DFT results

lacunar spinel GaSe8V4 (F-43m)
functional: optB86b-vdW
lattice parameter along the a axis: 10.153 Å
experiment: a = 10.141 Å (cubic lacunar spinel, powder, 300 K, x-ray diffraction)

monoclinic H2O7Ti3 (C2/m)
functional: LAK
lattice parameter along the a axis: 15.988 Å
b lattice parameter: 3.740 Å
cell length c: 9.521 Å
lattice angle β: 98.31 deg

rhombohedral Bi2Se3
functional: r²SCAN0
lattice parameter along the a axis: 4.141 Å
cell length c: 30.142 Å
experiment: a = 4.14, c = 28.701 Å (rhombohedral, 300 K, hexagonal setting, powder XRD)

pyrochlore O7Sn2Ta2
functional: r²SCAN
lattice parameter along the a axis: 10.635 Å
experiment: a = 10.475 Å (pyrochlore, powder)

hexagonal GdRu2 (P6_3/mmc)
functional: r²SCAN+D4
lattice parameter along the a axis: 5.258 Å
cell length c: 8.907 Å
experiment: a = 5.271, c = 8.904 Å (MgZn2 type)

tetragonal PbTe3Tl4 (I4/mcm)
functional: PBEsol
lattice parameter along the a axis: 8.754 Å
cell length c: 13.043 Å
experiment: a = 8.849, c = 13.059 Å (diffraction)

matlockite-type BiIO
functional: PBE0
lattice parameter along the a axis: 3.985 Å
cell length c: 10.071 Å
experiment: a = 3.999, c = 9.167 Å (powder XRD)

alpha-Sn (Fd-3m)
functional: PBEsol
lattice parameter along the a axis: 6.539 Å
experiment: a = 6.49 Å (293 K, semiconducting tin)

TaCl3 (C2/m)
functional: r²SCAN
lattice parameter along the a axis: 6.200 Å
b lattice parameter: 9.867 Å
lattice angle β: 105.85 deg

chalcopyrite AgAlTe2
functional: HSE06+D3
lattice parameter along the a axis: 6.281 Å
cell length c: 11.845 Å
experiment: a = 6.309, c = 11.85 Å (chalcopyrite, 298 K)

zinc-blende CdTe (F-43m)
functional: PBE
lattice parameter along the a axis: 6.618 Å
experiment: a = 6.481 Å (zincblende, 298 K)

rocksalt AgF (Fm-3m)
functional: optB88-vdW
lattice parameter along the a axis: 4.967 Å
experiment: a = 4.936 Å (rock salt, 300 K, powder X-ray diffraction)

monoclinic Ba2GaSe4 (P2_1/c)
functional: AM05
lattice parameter along the a axis: 13.192 Å
b lattice parameter: 6.440 Å
cell length c: 20.627 Å
lattice angle β: 104.14 deg
experiment: a = 13.239, b = 6.431, c = 20.643 Å (single crystal, single-crystal X-ray diffraction, on the paper's own axes)

orthorhombic BCr (Cmcm)
functional: rVV10
lattice parameter along the a axis: 2.935 Å
b lattice parameter: 7.861 Å
cell length c: 2.920 Å
experiment: a = 2.969, b = 7.858, c = 2.932 Å (diffraction, on the paper's own axes)

FeB-type HfSi
functional: optB86b-vdW
lattice parameter along the a axis: 6.873 Å
b lattice parameter: 3.775 Å
cell length c: 5.230 Å
experiment: a = 6.889, b = 3.772, c = 5.223 Å (diffraction, on the paper's own axes)

NbNi3 (Pmmn)
functional: vdW-DF-cx
lattice parameter along the a axis: 4.206 Å
b lattice parameter: 5.057 Å
cell length c: 4.504 Å
experiment: a = 4.25, b = 5.11, c = 4.54 Å (diffraction, on the paper's own axes)